Q: What does DFT (PBEsol) give for AlB2-type TaB2 (biaxial ε_∥ = -3%, (11-20) plane)?
A: The volume is 8.7 Å³ per atom.
In the lab, unstrained TaB2 (P6/mmm) shows a volume of 8.81 Å³/atom (diffraction).

Q: What does DFT (PBE) give for zinc-blende ZnSe (biaxial ε_∥ = +0.8%, (001) plane)?
A: The volume is 23.7 Å³ per atom.
When unstrained ZnSe (F-43m) is measured, the volume is 22.76 Å³/atom (diffraction).